compound & symmetry & system & theory & remark & result & expt. \\
\hline
Ru2Co2NiAl5 intermetallic & - & thin (11-20)-oriented layer, approximately 8 Å thick, indexed in the unit cell of the ordered structure & DFT-LDA & - & density of electronic states g(E) within roughly 0.2 eV on either side of the Fermi level 0.726 states/eV per atom & - \\
VRh2Pt intermetallic & Ama2 & (100) surface, t_film = 8.6 Å & MS1 & doubtful: it includes the strain energy of another functional's geometry & surface energy per unit area 2.41 J/m2 & - \\
As4Te3 & R-3m & - & optB88-vdW & doubtful & density of electronic states g(E) within roughly 0.4 eV on either side of the Fermi level 0.225 states/eV per atom & - \\
Au4GeSb3 & Pm-3m & neutral antimony antisite on the germanium site, 32-atom supercell & DFT (PBEsol) & - & density of electronic states g(E) within roughly 0.4 eV on either side of the Fermi level 0.446 states/eV per atom & - \\
Ba2MnSi3 & Fmmm & - & DFT (PBEsol) & - & formation energy per atom -0.28 eV atom⁻¹ & - \\
(11-20) chromium gallium carbide surface & R-3m & t_film = 5.7 Å & HSE12 & doubtful: it includes the strain energy of another functional's geometry & surface energy per unit area 1.69 J/m2 & - \\
NiAs-type magnesium telluride & - & arsenic substitutional on magnesium, 1/24 substitution & HSE06 hybrid DFT & - & calculated widest DOS gap near the Fermi level EF 1.742 eV; calculated E_LUMO − E_HOMO 0.000 eV & undoped MgTe (F-43m): band gap 3.5 eV (quoted in the Experimental column of Table 1) \\
tantalum tungsten molybdenum selenide Ta2WMoSe8 & P-6m2 & antimony substitutional on selenium (site 2 of 4), 1/32 substitution & rMS-RPBEl & doubtful: it includes the strain energy of another functional's geometry & energy of substitution 1.98 eV & - \\
magnesium manganese chloride MgMn2Cl6 & C2/m & neutral vacancy on the magnesium sublattice, 36-atom cell, chemical potentials of the pure elements & optB88-vdW & not the ground state; doubtful: it includes the strain energy of another functional's geometry & formation energy E_f 5.19 eV & - \\
IrCo intermetallic & P-3m1 & (10-10) surface, t_film = 6.9 Å & DFT (PBEsol) & - & surface energy per unit area 2.66 J/m2 & - \\
Mn2Cr3AlSe8 & R-3m & - & HSE06 hybrid DFT & - & unit-cell edge length a 7.576 Å; lattice constant c 18.43 Å; ρ 5.029 g cm⁻³; mean NN distance 2.537 Å; average bond length from Mn to its 4 closest atoms 2.531 Å & - \\
Ti3FeRh2 intermetallic & P4/mmm & (101) surface, t_film = 8.4 Å & r2SCAN meta-GGA & - & surface energy per unit area 2.52 J/m2 & - \\
L12 Cu3Pd & Pm-3m & gold substitutional on copper, x_Au = 16.7% & HSE06 hybrid DFT & - & density of electronic states g(E) within roughly 0.4 eV on either side of the Fermi level 0.211 states/eV per atom & - \\
Y2Co2Ga intermetallic & Cmmm & (100) surface, t_film = 3.7 Å & r2SCAN meta-GGA & - & density of electronic states g(E) within roughly 0.2 eV on either side of the Fermi level 0.839 states/eV per atom; degree of spin polarisation around EF -2.96 %; maximum atom-resolved spin moment 1.566 μ_B & - \\
calcium orthotellurate & P2_1/c & hydrogen substitutional on oxygen (site 2 of 3), 1/24 substitution & r2SCAN meta-GGA & - & cell spin magnetic moment 1 μ_B; maximum atom-resolved spin moment 0.141 μ_B & - \\
CaBi2TiO6 & R3 & - & M06-2X & - & calculated widest DOS gap near the Fermi level EF 7.132 eV; calculated E_LUMO − E_HOMO 7.132 eV & - \\
lead aluminum zirconium oxide PbAl2ZrO6 & P-3m1 & (10-10) surface, t_film = 11.9 Å & vdW-DF3-opt2 & doubtful: it includes the strain energy of another functional's geometry & surface energy per unit area -0.06 J/m2 & - \\
cesium copper manganese chloride Cs2CuMnCl6 & I4/mmm & (100) surface, t_film = 14.4 Å & HSE06 hybrid DFT & - & electron work function 5.85 eV & - \\
AsClSe & P3m1 & isolated sheet, thickness of 2 layers & r2SCAN+D3(BJ) & - & cleaving energy 0.38 J/m2 & - \\
Co3NiCu3 intermetallic & R3m & manganese substitutional on cobalt (site 3 of 3), x_Mn = 16.7% & DFT (PBEsol) & - & unit-cell edge length a 2.464 Å; lattice constant c 43.27 Å; average distance from the dopant site to its 12 nearest neighbors 2.507 Å; relative change in mean atomic volume 0.466 % & - \\
barium platinum arsenide BaPt2As2 & I4/mmm & (100) surface, t_film = 8.9 Å & r2SCAN+SOC & doubtful: it includes the strain energy of another functional's geometry & surface energy per unit area 0.83 J/m2 & - \\
ZrBi intermetallic & P4/nmm & (001) surface, t_film = 18.8 Å & DFT-LDA & - & electron work function 4.62 eV & - \\
MgVRu2 & P4/mmm & neutral V vacancy, 32-atom cell & r2SCAN meta-GGA & - & avg. 1NN radial relaxation around the defect (+ outward, − inward) -0.038 Å; displacement d_max of the most displaced host atom 0.056 Å & - \\
HfTa5Mo6 & Immm & - & PET-MAD-S 1.6 (machine-learned potential) & - & softest optical mode frequency at q = 0 (negative if unstable) 107.1 cm-1 & - \\